- orthorhombic Cd2Zn2PS2Br (P222_1, #17): r2SCANh net spin moment 0.00 μB per atom
- cubic MgAl26As26Te (F-43m, #216): r2SCANh net spin moment 0.00 μB per atom
- B1 neodymium antimonide: r2SCAN+rVV10 (remark: 4f moments left out) net spin moment 0.00 μB per atom [lab value: saturation moment per atom 1.405 μB (single crystal, in a saturating field, 1.8 K, high-field magnetization)]
- orthorhombic Hg3CdIn2O4(BO3)2 (Pbam, #55): r2SCAN net spin moment 0.00 μB per atom
- zinc-blende cobalt monoxide (F-43m, #216): r2SCAN+U net spin moment 0.00 μB per atom
- Ce2AlN3 (C2/c): r2SCAN (remark: the magnetic order is undecided) net spin moment 0.33 μB per atom
- tetragonal Ca4CdO5 (I4/m, #87): r2SCAN+rVV10 net spin moment 0.00 μB per atom
- O3-NaRhO2 (R-3m): HSE06 net spin moment 0.00 μB per atom